r2SCAN gives Sr4PtPd [C2/m] (remark: without LO-TO splitting) a highest zone-center phonon frequency of 130 cm-1.
As measured, unstrained CdTe (F-43m) has a highest zone-centre phonon of 141 cm⁻¹ (Raman scattering). r2SCAN predicts that sphalerite-type CdTe (sheared by +3% between the [001] and [110] axes) (remark: without LO-TO splitting) has a highest zone-center phonon frequency of 137 cm-1.
PET-OMAD-S (machine-learned potential) gives AgS$_{2}$ [Pa$\bar{3}$, No. 205] (remark: without LO-TO splitting) a highest zone-center phonon frequency of 540 cm-1.
PBEsol gives ordered MgS$_{0.5}$Te$_{0.5}$ [I$\bar{4}$2d, No. 122] (remark: without LO-TO splitting) a highest zone-center phonon frequency of 331 cm-1.
PBEsol predicts that MgPdNiIn [F$\bar{4}$3m, No. 216] (remark: without LO-TO splitting) has a highest zone-center phonon frequency of 266 cm-1.
PBEsol predicts that BiScS$_{3}$ [P2$_{1}$/m, No. 11] (remark: without LO-TO splitting) has a highest zone-center phonon frequency of 338 cm-1.
rVV10 predicts that ordered GaTe$_{0.5}$Se$_{0.5}$ [P$\bar{6}$m2, No. 187] (+1.2% uniaxial deformation along [11$\bar{2}$0]) (remark: without LO-TO splitting) has a highest zone-center phonon frequency of 273 cm-1.
r2SCAN+D3(BJ) gives SrTa$_{2}$O$_{6}$ [C2/m, No. 12] (remark: without LO-TO splitting) a highest zone-center phonon frequency of 862 cm-1.
Measurements on BaO (Fm-3m) find a highest zone-centre phonon of 146 cm⁻¹ (infrared TO mode). rigid-ion Morse (force field) gives NiAs-type BaO [P6$_{3}$/mmc, No. 194] (remark: without LO-TO splitting) a highest zone-center phonon frequency of 464 cm-1.
PBEsol predicts that CoMo [Pm-3m] (remark: not the ground state; without LO-TO splitting) has a highest zone-center phonon frequency of 152 cm-1.
MACE-MPA-0 (machine-learned potential) gives ordered SrRu$_{2}$Si$_{1.5}$Ge$_{0.5}$ [Amm2, No. 38] (under 2.5 GPa pressure) (remark: without LO-TO splitting) a highest zone-center phonon frequency of 365 cm-1.
PBEsol gives BaSe2 [C2/m] (remark: doubtful: the k-mesh, or the interpolation on it, may be too coarse; without LO-TO splitting) a highest zone-center phonon frequency of 170 cm-1.
PBEsol predicts that ordered Nb$_{0.5}$Ta$_{0.5}$Mo$_{2}$ [Cmm2, No. 35] (remark: without LO-TO splitting) has a highest zone-center phonon frequency of 259 cm-1.
HSE06 gives Ta$_{2}$V$_{2}$CN [P$\bar{3}$m1, No. 164] (remark: without LO-TO splitting) a highest zone-center phonon frequency of 721 cm-1.
In the lab, unstrained LiNbO3 (R-3) shows a highest zone-centre phonon of 738 cm⁻¹ (powder, Raman scattering). HSE06 predicts that rhombohedral LiNbO$_{3}$ [R3c, No. 161] (+1% equibiaxial strain in (11$\bar{2}$0)) (remark: without LO-TO splitting) has a highest zone-center phonon frequency of 910 cm-1.
r2SCAN gives Y$_{4}$N$_{2}$O$_{3}$ [C2/m, No. 12] (remark: without LO-TO splitting) a highest zone-center phonon frequency of 688 cm-1.
PET-OMat-S (machine-learned potential) predicts that TaMo$_{5}$ [Cmmm, No. 65] (remark: without LO-TO splitting) has a highest zone-center phonon frequency of 257 cm-1.
PET-OMAD-S (machine-learned potential) gives BaPtTe [P63/mmc] (remark: without LO-TO splitting) a highest zone-center phonon frequency of 153 cm-1.
PET-OMat-S (machine-learned potential) gives SnPb₃STeSe₂ [Pmm2] (uniaxially strained by -1% along [100]) (remark: without LO-TO splitting) a highest zone-center phonon frequency of 173 cm-1.
r2SCAN gives TiW$_{3}$ [Immm, No. 71] (remark: without LO-TO splitting) a highest zone-center phonon frequency of 303 cm-1.
r2SCAN gives AgCuTl$_{2}$S$_{4}$ [I$\bar{4}$2m, No. 121] (+1.2% equibiaxial strain in (001)) (remark: without LO-TO splitting) a highest zone-center phonon frequency of 287 cm-1.
PET-OMat-S (machine-learned potential) gives Pt$_{2}$B [P6$_{3}$/mmc, No. 194] (+2.25% (0001) biaxial strain, out-of-plane dimension fixed) (remark: without LO-TO splitting) a highest zone-center phonon frequency of 409 cm-1.
r2SCAN predicts that TaRh$_{2}$Al [P4/mmm, No. 123] (remark: without LO-TO splitting) has a highest zone-center phonon frequency of 340 cm-1.
HSEsol+SOC gives ordered Mg$_{0.5}$Zn$_{0.5}$Te [I$\bar{4}$2d, No. 122] (remark: without LO-TO splitting) a highest zone-center phonon frequency of 263 cm-1.